[SevenNet-0 (machine-learned potential)] ordered W0.5Mo2.5Al [P-4m2]: E_form = -0.25 eV atom⁻¹
[PBEsol] ZnInGaHfN4 [Pm] (remark: doubtful: two programs disagree under PBEsol): E_form = -0.54 eV atom⁻¹
[r2SCAN] CaLa3Pd2Zn4 [C2]: E_form = -0.52 eV atom⁻¹
[PET-MAD-S 1.6 (machine-learned potential)] BaLaAgS2Se [Cmcm]: E_form = -1.93 eV atom⁻¹
[PET-OMat-S (machine-learned potential)] C49 TiSi2 [Cmcm]: E_form = -0.56 eV atom⁻¹ [measured: TiSi2 (Fddd): formation enthalpy = -0.591 eV/atom (solute-solvent drop calorimetry)]
[r2SCAN+rVV10] LuBiO2I2 [P4mm]: E_form = -2.16 eV atom⁻¹
[vdW-DF-C09] NbWRu6Si4 [I4/mmm] (remark: doubtful: it includes the strain energy of another functional's geometry): E_form = -0.50 eV atom⁻¹
[SevenNet-l3i5 (machine-learned potential)] SrRu2O6 [P-31m]: E_form = -1.44 eV atom⁻¹
[PBEsol] NaICl2 [C2/c]: E_form = -1.08 eV atom⁻¹
[PET-OMat-S+D3(BJ) (machine-learned potential)] CsRbKSb [F-43m]: E_form = -0.41 eV atom⁻¹
[RPA@r2SCAN] RbLi2Sb [R-3m] (remark: doubtful: it includes the strain energy of another functional's geometry): E_form = -0.69 eV atom⁻¹
[mBEEF] W5NbAl2 [P-4m2]: E_form = -0.14 eV atom⁻¹
[HSE06] Nb3C2As [P6_3/mmc]: E_form = -0.71 eV atom⁻¹
[PBEsol] CsLiHgS2 [I-4m2]: E_form = -0.93 eV atom⁻¹
[PBEsol] ordered Ba0.75Sr0.25CaSb [Amm2]: E_form = -0.97 eV atom⁻¹
[PET-OMat-S (machine-learned potential)] VCo3Si4 [R3]: E_form = -0.45 eV atom⁻¹
[r2SCAN] Hf2Mo [I4/mmm]: E_form = 0.00 eV atom⁻¹
[PET-OMAD-S (machine-learned potential)] α-CuInSe2: E_form = -0.40 eV atom⁻¹ [measured: formation enthalpy = -200 kJ/mol]
[WC] CaZn2GaAl [Imm2] (remark: doubtful: it includes the strain energy of another functional's geometry): E_form = -0.35 eV atom⁻¹
[PBEsol] YAgZnAl2 [I4mm]: E_form = -0.39 eV atom⁻¹
[r2SCAN] LiGaSn [Fmmm]: E_form = -0.14 eV atom⁻¹
[PBEsol] Li2CrOF5 [Cm]: E_form = -2.56 eV atom⁻¹
[r2SCAN+rVV10] Ba2LaTaO6 [R-3]: E_form = -3.44 eV atom⁻¹
[r2SCAN] NaHgSbSe4 [I-4]: E_form = -0.41 eV atom⁻¹